formula; space group; system; method; remark; result; experiment
NiIrBa₂O₆; Fm3̄m, #225; -; r²SCAN; -; "lattice constant a 8.035 Å; density 7.957 g/cm³; mean distance to the nearest neighbour 2.138 Å"; -
Sn₂Ge₃SeTe₄; R3m, #160; biaxially strained by -2.4% in the (112̄0) plane; r2SCAN+rVV10; -; "lattice constant a 4.170 Å; lattice constant c 53.17 Å; density 6.387 g/cm³; mean distance to the nearest neighbour 2.838 Å; shortest distance from Sn to its first shell of neighbours 2.800 Å; longest distance from Sn to its first shell of neighbours 3.201 Å"; -
Sb2Al3P5; I-4m2; at 3 GPa; r²SCAN; -; "lattice constant a 3.799 Å; lattice constant c 31.22 Å; density 3.533 g/cm³; mean distance to the nearest neighbour 2.428 Å"; -
wolframite-type nickel tungstate; -; biaxially strained by -2% in the (001) plane; HSE06; not the ground state; "lattice constant a 4.522 Å; lattice constant b 5.558 Å; lattice constant c 4.978 Å; density 8.135 g/cm³; mean distance to the nearest neighbour 1.864 Å; shortest distance from W to its first shell of neighbours 1.784 Å"; NiWO4 (P2/c): a = 4.6, b = 5.666, c = 4.912 Å (powder X-ray diffraction, on the paper's own axes)